As measured, La5Ge3 (P63/mcm) has a = 8.946, c = 6.893 Å (polycrystal, powder X-ray diffraction). We ran HSE06 on La$_{5}$Ge$_{3}$ in P6$_{3}$/mcm, no. 193 and found that its lattice constant a is 9.038 Å and its lattice constant c is 6.954 Å. As measured, MnS (F-43m) has a = 5.59 Å (B3). We ran r2SCAN0 on beta-MnS in F-43m and found that its lattice constant a is 5.626 Å. Experimentally, YCu (Pm-3m) has a = 3.476 Å (CsCl type, 298 K). When CsCl-type YCu is calculated with PBE0, the lattice constant a is 3.489 Å. In the lab, CsBi4Te6 (C2/m) shows a = 51.92, b = 4.402, c = 14.512 Å (single crystal, 293 K, single-crystal X-ray diffraction, on the paper's own axes). We ran PBE+D3 on CsBi$_{4}$Te$_{6}$ in C2/m, no. 12 and found that its lattice constant a is 51.641 Å, its lattice constant b is 4.382 Å, its lattice constant c is 14.408 Å and its cell angle β is 101.42 degrees.